DFT results

GGA-PBEsol gives HfIr<sub>3</sub> (Pm-3m, #221) an atomic volume of 15.1 Å³/atom. In experiments on it, the volume is 15.13 Å³/atom (diffraction). GGA-PBEsol predicts that rutile SnO2 (P42/mnm) (at 1.5 GPa) has an atomic volume of 12.1 Å³/atom. In experiments on SnO2 (P42/mnm) at ambient pressure, the volume is 11.92 Å³/atom (diffraction). optB86b-vdW predicts that W<sub>3</sub>Nb<sub>2</sub> (R-3m, #166) has an atomic volume of 16.6 Å³/atom. rev-vdW-DF2 gives AlB<sub>3</sub>N<sub>4</sub> (P-43m, #215) an atomic volume of 7.1 Å³/atom. GGA-PBEsol predicts that SrAl4 (I4/mmm) has an atomic volume of 21.7 Å³/atom. GGA-PBEsol gives half-Heusler LiMgP an atomic volume of 17.8 Å³/atom. LDA predicts that LuBSe<sub>3</sub> (R-3c, #167) has an atomic volume of 22.8 Å³/atom. LDA gives Ca<sub>3</sub>Tl<sub>2</sub>Cd (P-3m1, #164) an atomic volume of 26.1 Å³/atom. LAK gives LiNO3 (R-3c) an atomic volume of 9.3 Å³/atom. PET-OMAD-S (machine-learned potential) gives NaAgCl2 (P4/mmm) an atomic volume of 20.8 Å³/atom. PET-OMAD-S (machine-learned potential) predicts that Cs<sub>4</sub>IBr<sub>3</sub> (Im-3m, #229) has an atomic volume of 40.2 Å³/atom. PET-OMAD-S (machine-learned potential) gives antifluorite rubidium selenide an atomic volume of 41.9 Å³/atom. In experiments on it, the volume is 42.97 Å³/atom (diffraction). LAK gives pyrite-type MgSe<sub>2</sub> an atomic volume of 23.2 Å³/atom. GGA-PBEsol predicts that SrMg<sub>2</sub>As<sub>2</sub> (P-3m1, #164) has an atomic volume of 24.6 Å³/atom. GGA-PBEsol gives half-Heusler ZrCoSb (F-43m) an atomic volume of 18.2 Å³/atom. AM05 predicts that TiNbCN (P4/mmm, #123) has an atomic volume of 10.2 Å³/atom. LDA gives MgZnSe2 (P3m1) (-1.5% biaxial strain in the (0001) plane) an atomic volume of 23.1 Å³/atom. GGA-PBEsol predicts that InGaN<sub>2</sub> (R3m, #160) (uniaxial strain ∥ [0001]: +0.5%) has an atomic volume of 13.4 Å³/atom. PW91 predicts that rhombohedral barium titanium oxide (R3m, #160) (external pressure of 5 GPa) has an atomic volume of 12.8 Å³/atom. Measurements on BaTiO3 (R3m) at ambient pressure find a volume of 12.83 Å³/atom (diffraction). r²SCAN gives GaAl2N3 (I-4m2) an atomic volume of 10.7 Å³/atom. AM05 gives body-centered cubic rubidium an atomic volume of 90.9 Å³/atom. Measurements on Rb (Im-3m) find a volume of 88.70 Å³/atom (90 K, diffraction). LAK gives SrGaGeH (P3m1, #156) an atomic volume of 20.1 Å³/atom. GGA-PBEsol predicts that B1 magnesium sulphide (external pressure of 15 GPa) has an atomic volume of 15.1 Å³/atom. Experimentally, MgS (Fm-3m) at ambient pressure has a volume of 17.61 Å³/atom (diffraction). GGA-PBEsol gives Hf<sub>3</sub>TaC<sub>4</sub> (Pm-3m, #221) an atomic volume of 11.8 Å³/atom.